Computed values

GGA-PBEsol predicts that Sr2HfS4 (space group Pbam, no. 55) (-1% strain applied along the [010] axis) has a volume of 24.0 Å³/atom.
SevenNet-0 (machine-learned potential) predicts that MgCd4Se2Te3 (space group I-4m2, no. 119) has a volume of 33.0 Å³/atom.
MACE-MPA-0 (machine-learned potential) gives Li2TlAsI6 (space group R-3, no. 148) a volume of 39.6 Å³/atom.
MACE-MPA-0 (machine-learned potential) predicts that CsRbNa2Ti2O6 (space group Amm2, no. 38) has a volume of 16.1 Å³/atom.
PET-OMAD-S (machine-learned potential) gives PtCu2Al (space group P2/m) a volume of 13.0 Å³/atom.
HSE predicts that Rh2Cu3 (space group R-3m, no. 166) ((0001) biaxial strain, ε = +1%) has a volume of 12.9 Å³/atom.
GGA-PBEsol predicts that high-temperature barium metagermanate has a volume of 16.7 Å³/atom.
r²SCAN predicts that IrAlO4 (space group I4_1md, no. 109) has a volume of 9.7 Å³/atom.
SevenNet-l3i5 (machine-learned potential) predicts that Pb2Sn2MgTe5 (space group R3m, no. 160) has a volume of 32.8 Å³/atom.
r²SCAN predicts that FeB-type titanium monoboride has a volume of 10.6 Å³/atom. Experiment gives TiB (Pnma) a volume of 10.67 Å³/atom (diffraction).
HSE predicts that AuCuGa2Te4 (space group I-42m) has a volume of 28.8 Å³/atom.
GGA-PBEsol gives ZrO2 (space group C2/m) a volume of 14.7 Å³/atom. In the lab, ZrO2 (P21/c) shows a volume of 11.72 Å³/atom (diffraction).
GGA-PBEsol gives SrCl4 (space group P-1) a volume of 29.0 Å³/atom.
r²SCAN predicts that SrCaMgSe3 (space group C2/c, no. 15) has a volume of 25.9 Å³/atom.
GGA-PBEsol predicts that NbNi (space group P4/mmm, no. 123) has a volume of 13.8 Å³/atom.
r²SCAN gives Ca4Zn (space group I4/m, no. 87) a volume of 35.3 Å³/atom.